* Mg4LaSi3 (P4/mmm): DFT-PBEsol (remark: without LO-TO splitting) highest zone-center phonon 452 cm⁻¹
* Al6 N1 P5 (Pmm2): DFT-r2SCAN (remark: without LO-TO splitting) highest zone-center phonon 654 cm⁻¹
* Hg1 V3 (Pm-3n): DFT-r2SCAN (remark: doubtful; without LO-TO splitting) highest zone-center phonon 260 cm⁻¹
* Cd2Zn3S3Se2 (R3m): PET-MAD-S 1.6 (machine-learned potential) (remark: without LO-TO splitting) highest zone-center phonon 320 cm⁻¹
* MgLa2Y (P4mm), +1.6% biaxial strain in the (001) plane, other dimensions held: DFT-HSE06 (remark: without LO-TO splitting) highest zone-center phonon 208 cm⁻¹
* Ag1 K1 Se1 (P4/nmm), strained +3.6% in shear between [001] and [110]: DFT-HSE06 (remark: without LO-TO splitting) highest zone-center phonon 143 cm⁻¹
* SnS2 (Fd-3m), -1.2% uniaxial strain along [001]: DFT (LDA) (remark: without LO-TO splitting) highest zone-center phonon 321 cm⁻¹; vs experimental value: unstrained SnS2 (P-3m1): highest zone-centre phonon 339 cm⁻¹ (single crystal, room-temperature far-infrared reflectivity)
* SrPbS2O8 (P-3m1), on the lattice of SrCaS2O8: DFT-HSE06 (remark: without LO-TO splitting) highest zone-center phonon 1243 cm⁻¹
* Mo1 S2 Te2 Zr1 (P-6m2): rVV10 (remark: without LO-TO splitting) highest zone-center phonon 345 cm⁻¹
* Mg1 S1 Se4 Zn4 (R3m): DFT-PBEsol (remark: without LO-TO splitting) highest zone-center phonon 335 cm⁻¹
* SrS3 (Aea2): PBEsol+D3 (remark: without LO-TO splitting) highest zone-center phonon 468 cm⁻¹
* trigonal selenium (P3121), under biaxial strain of -2.25% in the (10-10) plane: rVV10 (remark: without LO-TO splitting) highest zone-center phonon 201 cm⁻¹; vs experimental value: unstrained Se (trigonal, P3121): highest zone-centre phonon 237 cm⁻¹ (A1 mode, Raman scattering)
* Al4 In1 P4 Sb1 (R3m): DFT-PBEsol (remark: without LO-TO splitting) highest zone-center phonon 452 cm⁻¹
* Al2 As2 Bi1 In1 (Pm), at the lattice parameters of InAl2As2Sb: DFT-PBEsol (remark: without LO-TO splitting) highest zone-center phonon 358 cm⁻¹
* C1 Ti1 Zr3 (Pm-3m): DFT-PBEsol (remark: without LO-TO splitting) highest zone-center phonon 547 cm⁻¹
* In1 Pd3 (Pm-3m), under biaxial strain of +0.75% in the (111) plane: DFT (LDA) (remark: without LO-TO splitting) highest zone-center phonon 210 cm⁻¹